Calculated properties

MS0 gives Sc2AlN3 (P21/m) a computed electronic band gap of 0.97 eV.

r2SCAN+rVV10+SOC predicts that a freestanding sheet of 14H polytype of PbI2 (1 layer) has a computed electronic band gap of 2.13 eV. Experiment gives PbI2 (R-3m) a band gap of 2.98 eV (film, 1 layer, scanning tunnelling spectroscopy).

vdW-DF2 gives LaAgOSe(1 0 0) (P4/nmm) (8.2 Å film) a CBM depth below vacuum of 3.44 eV.

rev-vdW-DF2 gives a sheet of ZrSeTe (C2/m) (2 layers) a density of states N(E) averaged over approximately E_F ± 0.2 eV of 0.164 states/eV per atom.

DFT-LDA predicts that iron at the zinc position (FeZn) in wurtzite ZnSe (P63mc) (5.56% Fe) has a cell spin magnetic moment of 4 μB and a largest single-site spin moment (m_max) of 3.314 μB.

TASK predicts that SrCO3 (P21/m) has an average electron effective mass of 1.86 m_0.

DFT (PBEsol) gives the (110) surface of Au4Cu (I4/mmm) (8.1 Å film) a computed electronic band gap of 0.00 eV.

PET-MAD-S 1.6 (machine-learned potential) gives gallium at the silicon position (Ga_Si) (next to 1 Mo, 5 Si, 2 V and 2 W) in V2WMoSi8 (P2/m) (1 in 16) a substitution energy E_sub of 0.76 eV.

PET-MAD-S 1.6 (machine-learned potential) gives YPdCd (P-62m) a bulk modulus K of 78 GPa.

DFT-LDA predicts that Ti2Cr(1 0 1) (I4/mmm) (14.5 Å film) (remark: doubtful: it includes the strain energy of another functional's geometry) has a surface energy γ of 2.68 J m⁻².

DFT (PBEsol) gives a (10-10)-oriented film of Ba2TiMnSe6 (about 12 Å thick) (remark: not the ground state) a cell length a of 5.844 angstrom, a b-axis lattice constant of 6.909 angstrom, a mean NN distance of 2.613 angstrom and a thickness t measured between outermost atomic centres of 10.10 angstrom.

r2SCAN meta-GGA predicts that a neutral oxygen interstitial defect (O_i) in Ir2CoNiAl4 (P4/mmm) (32-atom cell) has a displacement d_max of the most displaced host atom of 0.468 angstrom.

N12 predicts that CaCu2Pd2Zn2 (Imm2) has a volume of 15.5 Å³/atom.

r2SCAN meta-GGA predicts that a neutral vacancy on the aluminum sublattice (VAl) in InGa2AlO6 (R-3) (40-atom cell) has an avg. 1NN radial relaxation around the defect (+ outward, − inward) of 0.097 angstrom and a displacement d_max of the most displaced host atom of 0.452 angstrom.

r2SCAN+SOC predicts that a neutral lead-on-selenium antisite defect (PbSe) (site 1 of 7) in Pb5Sn3SSe7 (Pm) (32-atom cell, from the pure elements) (remark: doubtful: it includes the strain energy of another functional's geometry) has a formation energy of 2.25 eV.

r2SCAN+SOC gives a neutral titanium-on-hafnium antisite defect (TiHf) (next to 6 N) in Hf3Ti2C2N3 (R-3m) (40-atom cell, from the pure elements) (remark: doubtful: it includes the strain energy of another functional's geometry) a formation energy of 0.00 eV.

r2SCAN meta-GGA gives Bi2GeO5 (Cmc21) a cell length a of 15.73 angstrom, a b-axis lattice constant of 5.521 angstrom, a unit cell dimension c of 5.400 angstrom, a density ρ of 8.079 g/cm³, a mean NN distance of 1.962 angstrom and an average distance from Bi to its 6 nearest neighbors of 2.380 angstrom. Measurements on it find a = 15.667, b = 5.493, c = 5.376 Å (diffraction, on the paper's own axes).

DFT (PBEsol) gives the (100) surface of BaYBi (I4/mmm) (7.3 Å film) a surface energy γ of 0.69 J m⁻².

HSE06 hybrid DFT gives the (100) surface of SrCuSeF (P4/nmm) (6.0 Å film) a computed electronic band gap of 1.75 eV. Experimentally, SrCuSeF (P4/nmm) has a band gap of 2.8 eV (film, UV-vis-NIR optical transmission).

DFT (PBEsol) predicts that Ca2Pd4InSn(10-10) (P-3m1) (11.8 Å film) has a density of states N(E) averaged over approximately E_F ± 0.2 eV of 0.503 states/eV per atom.

HSE06 hybrid DFT gives NdPdGe2 (Cmcm) a magnetic moment per atom of 0.78 μB per atom.

r2SCAN meta-GGA gives Sc2CrF8 (C2/m) (remark: doubtful) a direction-averaged hole mass m_h (harmonic mean) of 3.562 m_0.

r2SCAN meta-GGA gives the (100) surface of La5IrGa2 (Pbam) (11.9 Å film) a surface energy γ of 0.74 J m⁻².

PET-MAD-S 1.6 (machine-learned potential) predicts that Ag2TeS3 (Cc) has a ΔE_f of -0.12 eV atom⁻¹.

HSE06 hybrid DFT gives FeRh4ZnSn2 (P4/mmm) a computed electronic band gap of 0.00 eV.

sX-LDA predicts that In2Ga2S5Se (C2) has a computed electronic band gap of 0.62 eV.

OFR2 predicts that titanium at the scandium position (TiSc) in Sc3RuGa3Ge2 (P31m) (1 in 9) has a density of states N(E) averaged over approximately E_F ± 0.4 eV of 0.303 states/eV per atom.

SevenNet-l3i5 (machine-learned potential) predicts that La3BiSe2(10-10) (P-3m1) (3.8 Å film) has a surface energy γ of 0.81 J m⁻².

PBEsol+SOC predicts that bismuth at the sulfur position (BiS) in KLiS (P63/mmc) (1 in 8) (remark: doubtful: the moment doesn't fit the electron count, so bands are partly filled on this k-mesh) has a cell spin magnetic moment of 0.537 μB, a largest single-site spin moment (m_max) of 0.169 μB and a largest absolute orbital contribution to an atom's magnetic moment of 0.091 μB.

DFT (PBEsol) predicts that AgCu4Al3 (Pmma) has a density of states N(E) averaged over approximately E_F ± 0.4 eV of 0.234 states/eV per atom.

PBEsol+SOC predicts that PtNi3(1 0 0) (I4/mmm) (3.6 Å film) has a density of states N(E) averaged over approximately E_F ± 0.2 eV of 1.805 states/eV per atom, a largest single-site spin moment (m_max) of 0.782 μB and a largest absolute orbital contribution to an atom's magnetic moment of 0.090 μB.

r2SCAN+rVV10 predicts that sulfur at the chlorine position (SCl) in a sheet of TlOCl (1 in 8) (remark: doubtful) has an IP of 7.50 eV.